| crystal | space group | system | theory | remark | result | expt. |
|---|---|---|---|---|---|---|
| TiV3Mo2Ru2N4 | C2, No. 5 | - | PBEsol | doubtful: it relaxed to a cell whose proportions differ from the given one's by over 8% | DOS within ~0.4 eV of EF 0.686 states/eV per atom; Voigt–Reuss–Hill shear modulus 101.0 GPa; polycrystalline Young's modulus (Hill) 266.2 GPa; highest zone-center phonon frequency of the computed cell 712.4 cm-1; E_mix (ref. Ti2MoRuN2 and V2MoRuN2, both Imm2) 5.360 meV/atom; VRH Poisson's ratio 0.318 | - |
| InNbO4 | C2/m, No. 12 | - | r2SCAN | without LO-TO splitting | highest optical phonon frequency at Γ 896 cm-1 | InNbO4 (P2/c): highest zone-centre phonon = 817 cm⁻¹ (powder, Raman spectroscopy) |
| CsHgBiF6 | P3, No. 143 | - | HSE06 | - | theoretical Eg^dir 4.723 eV | - |
| CrB-type YSi | - | [010] axis strained uniaxially by -3% | CHGNet 0.3.0 (machine-learned potential) | - | lowest Γ-point phonon frequency excluding acoustic modes (imaginary reported as negative) 72.61 cm-1 | - |
| orthorhombic WB | - | - | PBEsol | - | lowest Γ-point phonon frequency excluding acoustic modes (imaginary reported as negative) 154.2 cm-1 | - |
| Sr3ZnMg3Si2 | P-62m, No. 189 | - | PBEsol+D3(BJ) | - | theoretical electronic band gap 0.00 eV | - |
| CuNb2Sb3 | P-4m2, No. 115 | - | PET-MAD-S 1.6 (machine-learned potential) | - | lowest Γ-point phonon frequency excluding acoustic modes (imaginary reported as negative) 88.11 cm-1 | - |
| VGaO3 | R-3, No. 148 | in the unit cell of VAlO3 | HSE06 | doubtful | theoretical electronic band gap 2.33 eV | - |
| Ag2AsS3 | Imm2 | -3% biaxial strain in the (100) plane | r2SCAN | doubtful: the average over energy may be far from the value at the Fermi level itself, and can even change the other way | DOS within ~0.2 eV of EF 0.572 states/eV per atom | - |
| MgCd2ZnO4 | P3m1, No. 156 | - | PBEsol | - | lowest Γ-point phonon frequency excluding acoustic modes (imaginary reported as negative) 36.73 cm-1; lattice thermal conductivity at room temperature, averaged over x, y and z 8.378 W m⁻¹ K⁻¹; lattice thermal conductivity perpendicular to the c axis at room temperature 10.48 W m⁻¹ K⁻¹; average lattice thermal conductivity of the isotopically pure crystal at room temperature 8.667 W m⁻¹ K⁻¹ | - |
| CdHg5Se2Te4 | Cm, No. 8 | - | r2SCAN | - | cell length a 15.10 Å; cell parameter along the b axis 4.562 Å; unit-cell edge length c 12.84 Å; theoretical density 7.397 g/cm3; average distance from each atom to its closest neighbor 2.745 Å; conventional unit-cell parameter β 115.1 deg | - |
| Ga3Al2P5 | R3m | - | HLE16 | - | theoretical Eg^dir 2.440 eV | - |
| Cu2CdTiS4 | I-42m, No. 121 | - | r2SCAN | - | average electron effective mass 0.86 mₑ | - |
| Mg3Y3RhSi2 | P-62m, No. 189 | - | PBEsol | - | lowest Γ-point phonon frequency excluding acoustic modes (imaginary reported as negative) 106.5 cm-1; phonon-induced electrical resistivity parallel to the basal plane at room temperature 34.62 micro-ohm cm; ρc (phonon-limited, 300 K) 44.85 micro-ohm cm; λe-ph 0.262; electron MFP at room temperature 6.912 nm | - |
| Sr2TeI2 | P-3m1, No. 164 | +2% (0001) biaxial strain | rVV10 | - | energy relative to the unstrained structure 3.435 meV/atom; mean in-plane stress (negative in compression) 0.639 GPa | - |
| Cu2InAlSe3S | P1, No. 1 | - | HISS | - | theoretical Eg^dir 2.227 eV | - |
| HfTiMo6 | Cmmm, No. 65 | - | PBEsol | - | cell volume per atom 15.8 Å³/atom | - |
| Ca5Se4Te | I4/m, No. 87 | - | WC | - | elastic constant C13 17.20 GPa; elastic constant C33 113.7 GPa; elastic constant C44 24.14 GPa; VRH Poisson's ratio 0.234; aggregate compressional wave velocity VP 4.814 km/s; polycrystalline transverse sound velocity 2.839 km/s | - |
| In2BP3 | Imm2, No. 44 | - | rMS-RPBEl | - | mh* (harmonic average over directions) 0.193 mₑ | - |
| MgCdZn2O4 | Cmmm, No. 65 | +2.25% [010]/[001] shear strain | PBEsol | - | energy relative to the unstrained structure 0.428 meV/atom; shear stress σs 0.693 GPa | - |
| LuTaN2 | P6_3/mmc, No. 194 | - | HSE06 | - | formation enthalpy -1.61 eV/atom | - |
| Al2BP3 | P3m1, No. 156 | pressurized to 1.5 GPa | PBEsol | - | cell volume per atom 17.2 Å³/atom | - |
| Ba2MgF6 | I4/mmm, No. 139 | - | PBEsol+D3 | doubtful | mh* (harmonic average over directions) 2.558 mₑ | - |
| zircon-type ScVO4 | I41/amd | at 2 GPa | r2SCAN | - | cell volume per atom 11.6 Å³/atom | ScVO4 (I41/amd) at ambient pressure: volume = 11.79 Å³/atom (296 K, diffraction) |
| TiAgCu2 | Fm-3m, No. 225 | - | r2SCAN | - | DOS within ~0.2 eV of EF 0.730 states/eV per atom; average vF 3.565 10⁵ m/s; isotropically averaged Drude plasma energy 4.321 eV; mean ρ0 × λ over crystal directions 10.70 10⁻¹⁶ Ω m² | - |
| CdAlSbS | R3m, No. 160 | - | HISS | - | cell volume per atom 27.0 Å³/atom | - |
| ZrIrPtNi | Pmmm, No. 47 | - | r2SCAN | doubtful: the cells may be in different spin or electronic states, so their differences needn't come from the stated change | DOS within ~0.2 eV of EF 0.451 states/eV per atom; average vF 3.954 10⁵ m/s | - |
| Ta2ZrN3 | P6_3/mmc, No. 194 | - | PET-MAD-S 1.6 (machine-learned potential) | without LO-TO splitting | highest optical phonon frequency at Γ 490 cm-1 | - |
| Cs6Au2I3Br | C2, No. 5 | - | r2SCAN | - | formation enthalpy -1.40 eV/atom | - |
| GeSi2 | Imma, No. 74 | pressurized to 4 GPa | Tersoff (force field) | - | cell volume per atom 20.0 Å³/atom | - |
| Ba3Sr | Cmmm, No. 65 | - | PET-OMat-S (machine-learned potential) | - | cell volume per atom 61.5 Å³/atom | - |
| Hf2Ti2As | P-3m1, No. 164 | - | LAK | - | cell volume per atom 20.5 Å³/atom | - |